Simulation summary

Calculations on N4S5 (P21) with r2SCAN+D3(BJ)-ATM yield a volume of 19.7 Å³ per atom.
With DD-RSH-CAM, we obtain for MgCd3SSe3 (R3m) (+2% biaxial strain in the (0001) plane, other dimensions held) a calculated band gap of 2.26 eV.
With WC, we obtain for AuAg (Pmma) a density of states within about 0.4 eV of the Fermi level of 0.290 states/eV per atom.
In experiments on PoO2 (Fm-3m), the volume is 14.93 Å³/atom (diffraction). Calculations on PoO2 (Fm-3m) with PET-MAD-S 1.6+D3(BJ) (machine-learned potential) yield a volume of 13.4 Å³ per atom.
With PBEsol+U, we obtain for Y₂B (R3̄m, rhombohedral) a calculated band gap of 0.00 eV.
With GGA-PBEsol, we obtain for MgBeSnPbP2As2 (P1) a bulk modulus of 60 GPa.
With GGA-PBEsol, we obtain for Zr₃TiSe₈ (Cm, monoclinic) a shear modulus (Hill average) of 30.94 GPa, a Young's modulus (Hill average) of 80.66 GPa, a highest zone-centre vibration of the computed cell of 261.3 cm⁻¹, a Poisson's ratio (Hill average) of 0.303, a longitudinal speed of sound in a polycrystal of 4.261 km/s and a transverse speed of sound in a polycrystal of 2.264 km/s.
With r²SCAN, we obtain for zinc-blende MgSe a shear modulus (Hill average) of 17.96 GPa, a Young's modulus (Hill average) of 48.16 GPa, an elastic constant C11 of 63.85 GPa, an elastic constant C12 of 43.72 GPa, an elastic constant C44 of 26.45 GPa and a highest zone-centre vibration of the computed cell of 323.0 cm⁻¹.
With r²SCAN, we obtain for SrYAgTe₃ (Cmcm, orthorhombic) (lattice fixed to that of BaYAgTe₃) (remark: without LO-TO splitting) a highest zone-center phonon frequency of 159 cm⁻¹.
Calculations on Co4Al3Ge (P4/mmm) (-2% biaxial strain in the (001) plane) with GGA-PBEsol yield a lowest optical phonon at the zone centre (negative if imaginary) of 110.7 cm⁻¹.
Calculations on Rb₃RhH₆ (Fm3̄m, cubic) (-0.8% strain applied along the [110] axis) with GGA-PBEsol yield a lowest optical phonon at the zone centre (negative if imaginary) of 76.40 cm⁻¹, a mean electronic relative permittivity of 3.563 and a long-wavelength refractive index (mean over directions) of 1.888.
Calculations on Eu₂O₂Se (P3̄m1, trigonal) (ε = -3% along [112̄0], all other strain components zero) with SevenNet-l3i5 (machine-learned potential) (remark: without LO-TO splitting) yield a highest zone-center phonon frequency of 368 cm⁻¹.